Computed values

crystal  space group  case  measured  functional  remark  result
CeCuOTe  P4/nmm  -  a = 4.15 Å (single crystal, 153 K, single-crystal X-ray diffraction)  DFT-PBEsol  -  unit-cell edge length a 4.033 Å; c-axis length 9.213 Å; calculated density 7.697 g/cm3; average nearest-neighbor distance 2.479 Å
ordered CdS0.25Te0.75  P3m1  -  -  PET-OMat-S (machine-learned potential)  -  lowest ω_opt(Γ) (< 0 if imaginary) 24.39 cm-1
Sr2RuAlO6  Fm-3m  +1% biaxial strain in the (001) plane  -  DFT-HSE06  not the ground state  cell volume per atom 11.5 Å³ per atom
BaP3  C2/m  +1% biaxial strain in the (100) plane  -  TASK  -  calculated band gap 1.31 eV
Ba3BPO3  P6_3/mmc  -  -  DFT-PBEsol  -  mean high-frequency relative permittivity 5.250; n∞ (orientational average) 2.291
MoAg2Cu  I4/mmm  -  -  MACE-MPA-0 (machine-learned potential)  -  G_Hill 38.22 GPa; Hill Young's modulus EH 104.5 GPa; elastic constant C11 155.9 GPa; elastic constant C12 128.9 GPa; elastic constant C13 114.3 GPa; elastic constant C33 151.2 GPa
Ni5Al3  Cmmm  +3% biaxial strain in the (010) plane, other dimensions held  -  OFR2  -  calculated band gap 0.00 eV
CN  Pnnm  -  -  DFT-HSE06  -  calculated band gap 5.24 eV